First-principles data

Crystal & Space group & System & experimental value & Method & Remark & Result \\
\hline
rhombohedral B2Al5As4Bi3 & #160 & at 1 GPa & - & PBEsol & - & mean density of states in a window of roughly ±0.4 eV centred on E_F 0.157 states/eV per atom \\
monoclinic Ga8Ni3CoCa4 & #8 & on the lattice of Ba4CoNi3Ga8 & - & r2SCAN+rVV10 & - & mean density of states in a window of roughly ±0.4 eV centred on E_F 0.576 states/eV per atom \\
KYS2 & R-3m & on the lattice of KLaS2 & - & r²SCAN & - & orientationally averaged effective hole mass (harmonic average) 1.943 m0; Voigt–Reuss–Hill shear modulus 22.82 GPa; VRH-averaged elastic modulus E 53.38 GPa; elastic modulus C11 67.95 GPa; elastic modulus C12 11.97 GPa \\
orthorhombic InPd2RuMg3Ge2 & #38 & - & - & BEEF-vdW & - & E_form -0.4 eV per atom \\
trigonal Mo2W2SeTe7 & #156 & - & - & GLLB-SC & - & conduction-band effective mass 0.71 m0 \\
BaCuCrAs2 & I-4m2 & spins parallel & - & WC & - & cell volume per atom 21 Å3/atom \\
tetragonal UGeTe & #139 & - & ordered moment 1.5 μB (for U, 4 K, neutron powder diffraction) & LDA+SOC & - & mean density of states in a window of roughly ±0.2 eV centred on E_F 1.891 states/eV per atom; largest single-site spin moment (m_max) 1.128 μB; largest single-atom μ_orb (magnitude) 1.989 μB \\
YOI & R-3m & +1.2% biaxial strain in the (0001) plane & - & rev-vdW-DF2 & - & orientationally averaged effective hole mass (harmonic average) 0.750 m0; ΔE vs. the undeformed cell 2.711 meV atom⁻¹; avg. in-plane stress (+ = tension) 1.583 GPa \\
monoclinic HgPbBaO2Cl2 & #8 & - & - & PBEsol & - & ε_s 17 \\
monoclinic SnLi2GeS4 & #8 & - & - & r²SCAN & - & calculated minimum direct band gap 2.415 eV \\
tetragonal In5Ni2Zr & #139 & - & - & PET-MAD-S 1.6 (machine-learned potential) & - & cell volume per atom 19 Å3/atom \\
BiTaO4 & C2/m & - & BiTaO4 (phase not stated): density 9.149 g/cm³ (from XRD lattice parameters) & r2SCAN+D3(BJ) & - & density 8.876 g/cm^3; average nearest-neighbour interatomic distance 2.046 Å; a-axis length 10.54 Å; unit cell dimension b 3.245 Å; unit-cell edge length c 6.053 Å; lattice parameter β (conventional cell) 124.9 deg \\
hexagonal GaAlNi6Si4 & #191 & - & - & PBEsol & - & mean density of states in a window of roughly ±0.4 eV centred on E_F 0.358 states/eV per atom; Voigt–Reuss–Hill shear modulus 88.60 GPa; VRH-averaged elastic modulus E 227.4 GPa; elastic modulus C11 298.1 GPa; elastic modulus C12 124.4 GPa; elastic modulus C13 93.04 GPa \\
tetragonal Ru4ReV5 & #123 & - & - & PBEsol & - & elastic modulus C33 405.9 GPa; elastic modulus C44 112.6 GPa; Poisson's ratio (Voigt–Reuss–Hill average) 0.332; longitudinal sound speed in the polycrystalline material 6.299 km/s; polycrystalline shear wave velocity 3.156 km/s; Θ_D (elastic) 445.8 K \\
hexagonal Sc3P2Bi & #194 & -4.5% uniaxial strain along [0001] & - & PBEsol & - & ΔE vs. the undeformed cell 13.15 meV atom⁻¹; applied uniaxial stress (σ > 0 for tension) -4.327 GPa \\
Rb2Se5 & C2/m & - & - & PBEsol & doubtful & ε_∞ (isotropic average) 9.736; long-wavelength index of refraction (isotropic average) 3.120 \\
tetragonal Bi3Ba6N2 & #139 & +2% uniaxial strain along [110], other dimensions held & - & PET-MAD-S 1.6 (machine-learned potential) & - & ΔE vs. the undeformed cell 2.515 meV atom⁻¹; applied uniaxial stress (σ > 0 for tension) 1.067 GPa \\
trigonal TaHfScO6 & #163 & -0.75% biaxial strain in the (0001) plane & - & ωB97X & - & calculated minimum direct band gap 10.67 eV \\
orthorhombic PtTiGe2 & #26 & +1.5% uniaxial strain along [010] & - & PBEsol & - & longest Ge bond length in the first coordination shell 2.856 Å; mean ε_trans -0.715 % \\
cubic AlCoRuNb & #216 & - & - & GW (G0W0@PBE) & - & calculated band gap 0.0 eV \\
GeSi7 & Cm & +0.8% biaxial strain in the (010) plane & - & GFN1-xTB (tight binding) & doubtful & conduction-band effective mass 0.33 m0 \\
monoclinic CuP2CrSe6 & #5 & - & - & r²SCAN & doubtful: it includes the strain energy of another functional's geometry & E_form -0.3 eV per atom \\
orthorhombic Al4CO4 & #36 & +1% biaxial strain in the (001) plane & unstrained Al4CO4 (Cmc21): volume 12.46 Å³/atom (diffraction) & HSE06 & - & cell volume per atom 13 Å3/atom \\
monoclinic WSnO5 & #5 & - & - & LDA & doubtful & orientationally averaged effective hole mass (harmonic average) 3.020 m0 \\
Cs3KAg2P2 & Pm & - & - & PBEsol & - & bulk modulus 21 GPa \\
hexagonal AgPt5 & #189 & - & - & SevenNet-l3i5 (machine-learned potential) & without LO-TO splitting & highest Γ-point phonon frequency 164 1/cm \\
tetragonal TaNaO3 & #127 & - & TaNaO3 (perovskite, Pnma): band gap 3.96 eV & HSE06@PBE & - & calculated minimum direct band gap 4.548 eV \\
orthorhombic TiAu2K2Te4 & #21 & - & - & WC & - & calculated band gap 0.2 eV \\
trigonal Sn6Au3Pd & #156 & -2.4% biaxial strain in the (0001) plane, other dimensions held & - & r²SCAN & - & ΔE vs. the undeformed cell 16.83 meV atom⁻¹; avg. in-plane stress (+ = tension) -5.018 GPa \\
rhombohedral Co3Y & #166 & - & ordered moment 0.55 μB (single crystal, for Co, polarised neutron diffraction) & LDA & - & mean density of states in a window of roughly ±0.4 eV centred on E_F 1.460 states/eV per atom; spin polarisation in the vicinity of the Fermi level -48.00 %; largest single-site spin moment (m_max) 1.344 μB \\
Fe7Al2 & P-3m1 & - & - & PBEsol+DMFT & - & largest persistent d-electron local moment in the paramagnet 2.220 μB; largest equal-time local magnetic moment of any d shell 2.540 μB \\
monoclinic MoWY2Ge2C & #8 & +1.5% uniaxial strain along [001] & - & PBEsol & - & ΔE vs. the undeformed cell 1.627 meV atom⁻¹; applied uniaxial stress (σ > 0 for tension) 2.171 GPa \\